First-principles data

- LaMnOP (P4/nmm), at 4 GPa: LDA magnetic moment per atom 0.00 μB/atom
- Nb2O8TiV (Cm): LDA magnetic moment per atom 0.19 μB/atom
- HfNiO3 (R3c): r2SCAN magnetic moment per atom 0.00 μB/atom
- Al4CoIr2Rh (P4/mmm): r2SCAN magnetic moment per atom 0.07 μB/atom
- CoIrMo (Imma): vdW-DF-cx (remark: doubtful: the smearing may have much effect on the result) magnetic moment per atom 0.29 μB/atom
- FeCoPd2 (Cmmm): rSCAN magnetic moment per atom 1.48 μB/atom
- Co5Fe4Pd (Cmmm): LDA magnetic moment per atom 1.46 μB/atom
- Co3FeMnPd3 (Pmmm), +1.5% shear, axes [100] and [001]: optB88-vdW magnetic moment per atom 1.36 μB/atom
- calcite-type cobalt carbonate: LDA (remark: not the ground state) magnetic moment per atom 0.60 μB/atom
- B20 MnSi (P213): LDA magnetic moment per atom 0.30 μB/atom; vs lab value: saturation moment per atom = 0.2 μB (below Curie temperature)
- F2GeO4V2 (Pnma), under biaxial strain of -1% in the (100) plane: r2SCAN magnetic moment per atom 0.44 μB/atom
- NbReSe2Te2 (P3m1): PBE+D3(BJ) magnetic moment per atom 0.02 μB/atom
- Ni3Te8V, atomically thin sheet, both in-plane lattice constants changed by +2.25%: LDA magnetic moment per atom 0.09 μB/atom
- FePdPt2 (P4/mmm), keeping the FePt2Ni lattice: r2SCAN magnetic moment per atom 1.17 μB/atom
- CdCl6Cu2Mn (R3): PBE magnetic moment per atom 0.50 μB/atom
- Cr6Sn6Ti (Cmmm): PBE magnetic moment per atom 0.00 μB/atom
- As2Mg2O9V (I4cm): r2SCAN magnetic moment per atom 0.07 μB/atom
- Co4Ge7V4 (I4/mmm): PBE magnetic moment per atom 0.00 μB/atom
- O6Pb2TaTi (P4/mmm): PBE magnetic moment per atom 0.06 μB/atom
- 1T-ferrous chloride, initial space group C2/m: rev-vdW-DF2 magnetic moment per atom 1.33 μB/atom; vs lab value: FeCl2 (R-3m): saturation moment per atom = 1.467 μB (single crystal, in a saturating field, 4.2 K, saturation magnetisation above the metamagnetic transition)
- CrFeLaO4 (R3m): PBE magnetic moment per atom 1.12 μB/atom
- Co3Fe3Mn2 (Pmmm), keeping the Fe3Co3Pt2 lattice: optB88-vdW magnetic moment per atom 2.21 μB/atom
- Co3Ge2Ni (Pm), +1.5% shear, axes [100] and [010]: vdW-DF-cx magnetic moment per atom 0.19 μB/atom
- MoSe3TeV (P3m1), keeping the WMoSe3Te lattice: rev-vdW-DF2 magnetic moment per atom 0.14 μB/atom
- spinel iron indium sulfide, moments aligned ferromagnetically: HSE03 magnetic moment per atom 0.57 μB/atom
- Fe2Mn (P-3m1), +1.5% equibiaxial strain in (10-10), other strain components zero: revTPSS magnetic moment per atom 1.81 μB/atom
- CoIrRu (P3m1), +1% uniaxial deformation along [11-20]: AM05 magnetic moment per atom 0.00 μB/atom
- CoFeO4, atomically thin sheet: LDA magnetic moment per atom 0.50 μB/atom
- iron palladium (R-3m), under biaxial strain of -1% in the (0001) plane: PBEsol magnetic moment per atom 1.59 μB/atom; vs lab value: unstrained Fe0.5Pd0.5 (alloy, Fm-3m): saturation moment per atom = 1.604 μB
- ReS3SeW (P3m1): optB88-vdW magnetic moment per atom 0.09 μB/atom
- nickel phosphorus trisulfide (C2/m), under biaxial strain of -1% in the (001) plane: LDA magnetic moment per atom 0.00 μB/atom
- S4SnV (P3m1): LDA+U magnetic moment per atom 0.17 μB/atom